Calculated properties

Measurements on unstrained ZrGeO4 (I41/a) find a highest zone-centre phonon of 802 cm⁻¹ (powder, Raman spectroscopy). Within PBEsol, ZrGeO4 in I41/a (-0.8% biaxial strain in the (100) plane) (remark: without LO-TO splitting) is found to have a highest phonon wavenumber at q = 0 (without LO–TO splitting) of 774 1/cm.

Within AM05, cubic CuMgTiZn in F4̄3m, no. 216 (+2% (110) biaxial strain) is found to have a DOS within ~0.2 eV of E_F of 0.548 states/eV per atom, a Fermi velocity averaged over the Fermi surface of 4.040 10⁵ m/s, a strain energy E_s of 7.628 meV per atom and a mean in-plane stress σ_∥ (positive = tensile) of 4.024 GPa.

monoclinic ordered GeS₀.₄Se₀.₂Te₀.₄ in C2/m, no. 12 was studied in PBEsol (remark: doubtful: the gap is so narrow that the bands may be crossed or inverted), where its calculated E_gap equals 0.05 eV.

When Mg0.2Zn0.8O (alloy, Fm-3m) is measured, the smallest direct gap is 4.73 eV (film, abstract says band gap). tetragonal ordered Mg₀.₂Zn₀.₈O in I4/mmm, no. 139 was studied in rMS-RPBEl, where its calculated E_g (direct) equals 2.669 eV.

Within vdW-DF-cx, tetragonal Co₂P₂Y in I4/mmm, no. 139 (-0.8% (100) biaxial strain) is found to have a DOS within ~0.2 eV of E_F of 0.486 states/eV per atom, a degree of spin polarisation around E_F of -10.45 % and a maximum spin magnetic moment on a single atom of 0.627 μ_B.

Within HSE06, cubic HfIrSn in F4̄3m, no. 216 is found to have a ΔH_f of -0.83 eV per atom.

cubic SnSr₂ in Fm3̄m, no. 225 was studied in LDA, where its electron effective mass m* equals 0.52 mₑ.

rhombohedral ordered Si₀.₅Ge₀.₅ in R3̄m, no. 166 ((0001) biaxial strain, ε_∥ = +1.5%, ε_⊥ = 0) was studied in r2SCAN, where its strain energy E_s equals 6.154 meV per atom and its mean in-plane stress σ_∥ (positive = tensile) equals 3.105 GPa.

Within PBEsol, hexagonal Ga₃Mg₃Pd₂Pt in P6̄2m, no. 189 is found to have a DOS within ~0.2 eV of E_F of 0.403 states/eV per atom.

tetragonal ordered Cd₀.₈Hg₀.₂Te in I4̄m2, no. 119 was studied in PET-OMat-S (machine-learned potential), where its incompressibility equals 34 GPa.

Cu3AsTe4 in I-42m was studied in r2SCAN (remark: without LO-TO splitting), where its highest phonon wavenumber at q = 0 (without LO–TO splitting) equals 193 1/cm.

trigonal BaS₃Sr₂ in P3̄m1, no. 164 was studied in r2SCAN, where its average volume per atom equals 29.4 A^3/atom.

When HgS (F-43m) is measured, the highest zone-centre phonon is 177 cm⁻¹ (film, optical spectra). beta-HgS in F-43m (+3% biaxial strain in the (001) plane) was studied in PET-OMAD-S+D3(BJ) (machine-learned potential) (remark: without LO-TO splitting), where its highest phonon wavenumber at q = 0 (without LO–TO splitting) equals 188 1/cm.

Within r2SCAN, tetragonal Ga₂STe₂ in I4₁md, no. 109 is found to have a hole eff. mass (directional harmonic avg.) of 0.295 mₑ.

Within PBEsol, monoclinic Au₃NbS₂SeTe in Cm, no. 8 is found to have an electron effective mass m* of 0.25 mₑ.

orthorhombic Al₂InLi₃Y₆ in Immm, no. 71 was studied in r2SCAN, where its ΔH_f equals -0.32 eV per atom.